- galena (PbS): r2SCAN average volume per atom 26.7 A^3/atom [experiment: volume 25.86 Å³/atom (120 K, diffraction)]
- ordered CdSe0.5Te0.5 in I-42d: PBEsol (remark: without LO-TO splitting) ω_max(Γ) 182 cm^-1
- TaHfSi in Fmmm, on the lattice of TaNbSi: r2SCAN electrical resistivity at 300 K 22.3 micro-ohm cm
- HfThCl8 in I-4m2, (110) biaxial strain, ε = +1.5%: PBEsol low-frequency dielectric constant 13.0